{"formula": "InSbCl6", "sg": "C2/m, no. 12", "xc": "PET-MAD-S 1.6 (machine-learned potential)", "V/N [A^3/atom]": 29.4}
{"formula": "C10H24Cu2N4O8", "sg": "P-1, no. 2", "case": "at 2 GPa", "xc": "r2SCAN+D3(BJ)+SOC", "remark": "not the ground state", "net magnetic moment μ [μ_B/atom]": 0.04}
{"formula": "C8H6I4", "sg": "P-1, no. 2", "xc": "DFT-LDA", "computed band gap E_g [eV]": 2.29}
{"formula": "hafnium gold bismuth antimonide Hf4Au4BiSb3", "sg": "Fmm2, no. 42", "xc": "DFT-LDA", "N(E) within ~0.4 eV of E_F [states/eV per atom]": 0.495}
{"formula": "TaW2S4Se2", "sg": "P3m1, no. 156", "xc": "HSE03", "N(E) within ~0.2 eV of E_F [states/eV per atom]": 0.210}
{"formula": "Ba3Mg2Cu2As4", "sg": "P-3m1", "case": "on the lattice of Ba3Mg2Cu2Sb4", "xc": "r2SCAN meta-GGA", "Voigt–Reuss–Hill shear modulus [GPa]": 7.75, "Young's modulus E in the Hill approximation [GPa]": 20.94, "C11 [GPa]": 33.07, "C12 [GPa]": 31.73, "C13 [GPa]": 5.18}
{"formula": "α-Ta2C", "sg": "P-3m1, no. 164", "xc": "r2SCAN meta-GGA", "N(E) within ~0.2 eV of E_F [states/eV per atom]": 0.224, "⟨v_F⟩ [10⁵ m/s]": 5.052, "Voigt–Reuss–Hill shear modulus [GPa]": 150.5, "Young's modulus E in the Hill approximation [GPa]": 381.4, "C11 [GPa]": 495.6, "C12 [GPa]": 172.6}
{"formula": "SrRhO6Br", "sg": "P312, no. 149", "xc": "GGA-PBEsol", "m_h* (harmonic average over directions) [mₑ]": 1.356}
{"formula": "Cr-Co-Pt compound CrCoPt2", "sg": "P4/mmm, no. 123", "case": "+4.5% biaxial strain in the (001) plane, other dimensions held", "xc": "HSE06 hybrid DFT", "computed band gap E_g [eV]": 0.00}
{"formula": "Ba3Sr3Zn2CdGa3", "sg": "Imm2, no. 44", "xc": "PET-OMAD-S (machine-learned potential)", "bulk modulus [GPa]": 28}
{"formula": "ordered LaCuAl0.5In0.5Ga2", "sg": "Pmm2, no. 25", "xc": "vdW-DF-C09", "N(E) within ~0.2 eV of E_F [states/eV per atom]": 0.285}
{"formula": "TiSi2-type RuAl2", "xc": "GGA-PBEsol", "bulk modulus [GPa]": 180}
{"formula": "barium cadmium arsenide Ba2CdAs2", "sg": "Ibam, no. 72", "xc": "HSE06 hybrid DFT", "V/N [A^3/atom]": 32.8, "measured": "Ba2CdAs2 (Cmc21): volume = 32.18 Å³/atom (150 K, diffraction)"}
{"formula": "NaLiScSbS4", "sg": "P2/m, no. 10", "xc": "r2SCAN meta-GGA", "V/N [A^3/atom]": 20.2}
{"formula": "C2N2O6S2", "sg": "C2/c", "xc": "PET-OMat-S+D3(BJ) (machine-learned potential)", "remark": "without LO-TO splitting", "highest Γ-point phonon frequency [cm-1]": 1689}
{"formula": "Mn2Ga5", "sg": "P4/mbm", "case": "+3.6% biaxial strain in the (110) plane", "xc": "MACE-MPA-0 (machine-learned potential)", "strain-induced change in total energy [meV per atom]": 19.60, "average in-plane stress (tensile positive) [GPa]": 5.230}
{"formula": "calcium scandium tantalum oxide Ca2ScTaO6", "sg": "P4/mmm, no. 123", "xc": "SevenNet-0 (machine-learned potential)", "formation energy [eV per atom]": -3.10}
{"formula": "barium indium phosphide Ba3In2P4", "sg": "C2/c, no. 15", "xc": "B1WC", "computed band gap E_g [eV]": 1.89}
{"formula": "HfFe6Ge4Si2", "sg": "P6/mmm, no. 191", "xc": "DFT-LDA", "remark": "doubtful: it includes the strain energy of another functional's geometry", "formation energy [eV per atom]": -0.48}
{"formula": "ordered CuGaSe1.75Te0.25", "sg": "P3m1, no. 156", "xc": "rev-vdW-DF2", "V/N [A^3/atom]": 23.1}
{"formula": "In-Ni-Cu-Sn compound InNi8CuSn2", "sg": "P3m1, no. 156", "case": "on the lattice of PdNi8CuSn2", "xc": "r2SCAN meta-GGA", "computed band gap E_g [eV]": 0.00}
{"formula": "SnPtO4", "sg": "Cmmm", "xc": "SevenNet-l3i5 (machine-learned potential)", "Voigt–Reuss–Hill shear modulus [GPa]": 84.01, "Young's modulus E in the Hill approximation [GPa]": 221.0, "ν_VRH": 0.315, "longitudinal sound velocity v_l (polycrystalline) [km s⁻¹]": 5.985, "isotropic aggregate V_S [km s⁻¹]": 3.109, "θ_D from elastic constants [K]": 452.1}
{"formula": "Fe-Pt-Ni compound Fe4Pt4Ni", "sg": "I4/mmm, no. 139", "xc": "SevenNet-0 (machine-learned potential)", "C11 [GPa]": 192.0, "C12 [GPa]": 105.7, "C13 [GPa]": 125.8, "C33 [GPa]": 186.1, "C44 [GPa]": 54.07}
{"formula": "thallium lead bromide TlPbBr3", "sg": "Pm-3m, no. 221", "xc": "r2SCAN meta-GGA", "computed lowest direct band-gap energy E_dir [eV]": 1.970}